Computed values

Crystal	Symmetry	System	Method	Result	expt.
perovskite-type YRh3B	Pm-3m	using the LaRh3B cell parameters	DFT (r2SCAN)	density of states within about 0.2 eV of the Fermi level 0.728 states/eV per atom	-
orthorhombic TiAl3	Cmmm	-	DFT-LDA	density of states within about 0.2 eV of the Fermi level 0.546 states/eV per atom; mean Fermi velocity 4.475 10⁵ m/s	-
rhombohedral HfTiC	R3m	-	DFT (r2SCAN)	density of states within about 0.2 eV of the Fermi level 0.610 states/eV per atom; mean Fermi velocity 3.247 10⁵ m/s; Drude plasma energy (mean over directions) 3.829 eV; Drude plasma energy (in the basal plane) 4.130 eV; Drude plasma energy (along c) 3.140 eV; resistivity times mean free path, ρλ (mean over directions) 12.58 10⁻¹⁶ Ω m²	-
gamma-TiCu	-	-	LAK	density of states within about 0.2 eV of the Fermi level 0.530 states/eV per atom; mean Fermi velocity 3.937 10⁵ m/s	-
AuCu3-type ScIn3	-	using the YIn3 cell parameters	vdW-DF-C09	density of states within about 0.2 eV of the Fermi level 0.490 states/eV per atom; mean Fermi velocity 6.458 10⁵ m/s	-
NiAs-type ScTe	P63/mmc	+2.4% axial strain along [0001] at fixed cross-section	DFT (PBEsol)	density of states within about 0.2 eV of the Fermi level 0.835 states/eV per atom; mean Fermi velocity 3.281 10⁵ m/s; Drude plasma energy (mean over directions) 3.211 eV; Drude plasma energy (in the basal plane) 2.971 eV; Drude plasma energy (along c) 3.644 eV; resistivity times mean free path, ρλ (mean over directions) 16.90 10⁻¹⁶ Ω m²	-
Mo	-	+1.6% (001) biaxial strain, out-of-plane dimension fixed	DFT (PBEsol)	density of states within about 0.2 eV of the Fermi level 0.633 states/eV per atom; mean Fermi velocity 7.727 10⁵ m/s; Drude plasma energy (mean over directions) 8.473 eV; Drude plasma energy (in the basal plane) 8.427 eV; Drude plasma energy (along c) 8.564 eV; resistivity times mean free path, ρλ (mean over directions) 6.144 10⁻¹⁶ Ω m²	Mo (Im-3m): product of resistivity and mean free path 7.7 10⁻¹⁶ Ω m² (film, 295 K, by Fuchs' model, Fuchs-Sondheimer fit of resistivity against thickness); unstrained Mo (Im-3m): plasma energy 7.46 eV (Drude fit by eye to infrared optical constants), plasma energy 7.5 eV, plasma energy 5.78 eV (from infrared Drude fit, optical)
tetragonal ScAg2	I4/mmm	using the ScCu2 cell parameters	DFT-LDA	density of states within about 0.2 eV of the Fermi level 0.313 states/eV per atom; mean Fermi velocity 5.725 10⁵ m/s	-
cubic MgCu2Ge	Fm-3m	-	DFT (r2SCAN)	density of states within about 0.2 eV of the Fermi level 0.216 states/eV per atom; mean Fermi velocity 7.443 10⁵ m/s	-
TaVN2	P-6m2	-	DFT (PBE)	density of states within about 0.2 eV of the Fermi level 0.088 states/eV per atom	-
rhombohedral HfNbC2	R-3m	using the HfZrC2 cell parameters	DFT (PBE)	density of states within about 0.2 eV of the Fermi level 0.345 states/eV per atom; mean Fermi velocity 5.997 10⁵ m/s	-
cubic NbWMo2	Fm-3m	-	DFT (PBEsol)	density of states within about 0.2 eV of the Fermi level 0.489 states/eV per atom; shear modulus (Hill average) 120.3 GPa; Young's modulus (Hill average) 313.9 GPa; elastic constant C11 480.4 GPa; elastic constant C12 161.5 GPa; elastic constant C44 99.48 GPa	-